Computed values

CsPbBr3 (I4/mcm) by r2SCAN => volume 40.7 Å³/atom; vs expt.: CsPbBr3 (Pnma): volume 39.66 Å³/atom (293 K, diffraction)
ordered Ga0.5Al0.5Sb (P3m1), uniaxial strain ∥ [0001]: +1% by WC => volume 29.6 Å³/atom
Al3NPAs (Imm2) by PBEsol => volume 17.0 Å³/atom
MoAlN2 (P3m1) by r2SCAN => volume 11.1 Å³/atom
AuNa2PO4 (I-42m) by r2SCAN => volume 13.7 Å³/atom
Zn2C (P6_3/mmc) by optB88-vdW => volume 14.4 Å³/atom
NiO (R-3m) by HSE06 => volume 9.1 Å³/atom; vs expt.: NiO (Fm-3m): volume 9.11 Å³/atom (diffraction)
LuTlSSe (P-6m2) by r2SCAN+rVV10 => volume 25.9 Å³/atom
WTa4 (R-3m), uniaxial strain ∥ [11-20]: -3% by PBEsol => volume 17.1 Å³/atom
PtGe2 (Pnnm), -2% (001) biaxial strain by r2SCAN => volume 17.7 Å³/atom; vs expt.: unstrained PtGe2 (Pnnm): volume 17.39 Å³/atom (diffraction)
NiCoIrTa (I-4m2) by optB86b-vdW => volume 13.2 Å³/atom
pyrochlore-type Sc2Si2O7, -2% (111) biaxial strain by r2SCAN+D3(BJ)-ATM => volume 8.8 Å³/atom; vs expt.: unstrained Sc2Si2O7 (C2/m): volume 11.47 Å³/atom (diffraction)
SnCdPAs (I2_12_12_1) by r2SCAN+D3(BJ)-ATM => volume 26.6 Å³/atom
Al3CuNi2 (Cmmm), at 10 gigapascals by PBEsol => volume 11.4 Å³/atom
RhAs (Pnma) by r2SCAN+rVV10 => volume 15.4 Å³/atom; vs expt.: volume 15.09 Å³/atom (diffraction)
AlTe (Fm-3m) by LDA => volume 23.9 Å³/atom